{"compound": "DyLuO2S", "space_group": "P3m1", "method": "r2SCAN meta-GGA", "bulk modulus K [GPa]": 134}
{"compound": "MgIr8Al7", "space_group": "Pm-3m", "method": "r2SCAN meta-GGA", "bulk modulus K [GPa]": 242}
{"compound": "Li4Al2Ti5Nb4O25", "space_group": "P1", "method": "r2SCAN meta-GGA", "bulk modulus K [GPa]": 165}
{"compound": "LiBa3Ru2O9", "space_group": "Cmcm", "method": "r2SCAN meta-GGA", "bulk modulus K [GPa]": 92}
{"compound": "Cu2InSeS2", "space_group": "Cc", "method": "r2SCAN meta-GGA", "bulk modulus K [GPa]": 74}
{"compound": "Sr2IrO4", "space_group": "Cmce", "method": "r2SCAN meta-GGA", "bulk modulus K [GPa]": 140, "experimental value": "Sr2IrO4 (I41/acd): bulk modulus = 162 GPa (20 K, synchrotron powder XRD in a diamond anvil cell with helium)"}
{"compound": "Rb2InGaTe4", "space_group": "I-42m", "method": "r2SCAN+rVV10", "bulk modulus K [GPa]": 21}
{"compound": "Li2Cd3GeTe3SeS2", "space_group": "P1", "method": "r2SCAN+rVV10", "bulk modulus K [GPa]": 33}
{"compound": "ZnSiO3", "space_group": "R3c", "method": "r2SCAN meta-GGA", "bulk modulus K [GPa]": 263, "experimental value": "ZnSiO3 (ilmenite): bulk modulus = 216 GPa (K' assumed 4, static compression XRD)"}
{"compound": "Nb8Mo6O7", "space_group": "P4/mmm", "method": "r2SCAN meta-GGA", "bulk modulus K [GPa]": 252}
{"compound": "TaPtGa", "space_group": "Cmcm", "method": "r2SCAN meta-GGA", "bulk modulus K [GPa]": 229}
{"compound": "Mg2IrAg", "space_group": "Fm-3m", "method": "r2SCAN meta-GGA", "bulk modulus K [GPa]": 110}